DFT results

r2SCAN run on Ga7Pt3(110) [Im-3m] finished: vacuum work function = 4.3 eV
r2SCAN run on Ga2MoN4 [R-3] finished: V/N = 14 Å³ per atom
r2SCAN run on CoGaV6 [P-4m2] finished: largest site-resolved magnetic moment = 0.30 Bohr magnetons, magnetisation μ_0M = 0.01 T, abs(P(E_F)) = 4 %
HSE06 run on AgTe2Y [P-421m] finished: calculated smallest valence-to-conduction band separation at the same k-point = 1.48 eV
r2SCAN+rVV10 run on Cd2MgSb2 [P42/nmc] finished: total magnetic moment per atom = 0.0 μB per atom
DD-RSH-CAM with spin-orbit coupling run on BaMgO6Te2 [Pnma] finished: calculated band gap E_g = 6.3 eV
r2SCAN run on ordered Hf0.75Ti0.25NiGe(105) [I-42m], spin polarization neglected finished: surface formation energy = 2.4 J/m^2
Meep, on r2SCAN run on Au6O30Pd19Pt2 [Immm], gap: HSE06 finished: best focus (BF) difference between two pitches on the photomask = 5.9 nm, dense-line contrast of the mask = 98.9 %
r2SCAN run on calcium hafnate [R3c] finished: K_0 = 165 GPa
an optimally tuned hybrid (PBE-based) run on PdSi64 [P-43m] finished: tuned amount of Fock exchange in the short range = 21.8 %, spread of the Wannier function used for tuning = 1.84 Å²
PBEsol run on Mg7N2Sc [P-3m1] finished: calculated density = 2.25 g/cm^3, E_hull (compound itself excluded from the hull) = 40 meV per atom, electronic DOS g(E_F) = 0.22 per eV per atom
r2SCAN run on Al2NiSc [P4/mmm] (remark: the magnetic order is undecided) finished: total magnetic moment per atom = 0.1 μB per atom
r2SCAN+rVV10 run on In4Se2Te [Pnnm], temperature: 300 finished: r2SCAN Boltzmann-transport lattice thermal conductivity κ_l along the best-conducting direction at room temperature = 0.69 W/mK, direction-averaged phonon thermal conductivity of the isotopically pure crystal at room temperature from the Boltzmann transport equation with r2SCAN = 0.52 W/mK, four-phonon scattering rate of heat-carrying phonons normalized to their total rate at room temperature (Boltzmann equation, r2SCAN functional) = 22.1 %, MFP below which phonons contribute 50% of κ_lat at room temperature (r²SCAN, BTE) = 19.1 nm, κ_ph,a (300 K, r2SCAN BTE) = 0.41 W/mK, component of the lattice thermal conductivity tensor along b at room temperature (DFT-r2SCAN, BTE) = 0.47 W/mK
HSE06+D3 run on tungsten sulfoselenide [P-6m2] finished: calculated smallest valence-to-conduction band separation at the same k-point = 1.43 eV, calculated energy gap including spin-orbit interaction = 1.10 eV, calculated density = 9.05 g/cm^3, E_hull (compound itself excluded from the hull) = 25 meV per atom [experiment: WSeS (P3m1): optical gap = 1.9 eV (film, 1 layer, 0 K, photoluminescence); WSeS (alloy, P63/mmc): optical gap = 1.77 eV (1 layer, micro-photoluminescence peak)]
r2SCAN+rVV10 run on In2LiS4(110) [Fd-3m] finished: vacuum work function = 6.2 eV
AMSET without the carriers' screening of phonons (r2SCAN's bands fitted to HSE06's, with spin-orbit coupling) run on MgSb2Te4 [R-3m], temperature: 300, bands: hse06, carriers: electrons, doping: 19 finished: μ_n at room temperature from AMSET = 137 cm²/(V s), AMSET electron mobility along the second-best axis at room temperature = 200 cm²/(V s), fraction of electron scattering due to polar phonons in the pure crystal at room temperature = 96 %, 1/τ_POP (electrons, pure crystal, 300 K) = 46.3 per ps, μ_n from AMSET at room temperature and 10¹⁹ electrons/cm³ = 105 cm²/(V s), n-type electrical conductivity from AMSET at a carrier density of 10¹⁹ cm⁻³ and T = 300 K = 169 S/cm
r2SCAN run on MnV [Pm-3m] finished: V/N = 13 Å³ per atom [experiment: volume = 12.19 Å³/atom (diffraction)]
r2SCAN+rVV10 run on zinc-blende aluminum phosphide [F-43m] finished: total magnetic moment per atom = 0.0 μB per atom
rev-vdW-DF2 run on Li2MgPd2 [R-3m] finished: formation energy from the elements = -0.5 eV per atom
derived from Boltzmann transport at a constant relaxation time (r2SCAN's bands fitted to HSE06's, with spin-orbit coupling), and from Boltzmann transport with scattering in proportion to the density of states (r2SCAN's bands fitted to HSE06's, with spin-orbit coupling) run on AgCuHgSnTe4 [I-4] finished: undoped Seebeck coefficient at room temperature on which both scattering models agree = -164 μV K⁻¹
r2SCAN run on Ba3O2Rb [Pmmn] finished: calculated density = 2.94 g/cm^3, E_hull (compound itself excluded from the hull) = 77 meV per atom, E_coh = 3.86 eV per atom, electronic DOS g(E_F) = 0.55 per eV per atom
G0W0 from r2SCAN run on TaNbN2 [Pm], start: r²SCAN finished: τ_e at 2 eV (G₀W₀) = 12.2 fs, G0W0 electron inelastic scattering length at 2 eV = 3.4 nm, inelastic lifetime τ of 2 eV holes in the G0W0 approximation = 16.6 fs, G0W0 hole inelastic mean free path at 2 eV = 5.1 nm, G0W0 electron inelastic scattering length at 5 eV = 0.7 nm
r2SCAN with spin-orbit coupling run on mercury selenide [P-3m1] finished: signed inversion gap at the r2SCAN level (positive if normal, negative if inverted) = -0.25 eV
r2SCAN run on C3Mg2MnN6 [P63/mcm] finished: shear modulus of elasticity = 32 GPa, E = 88 GPa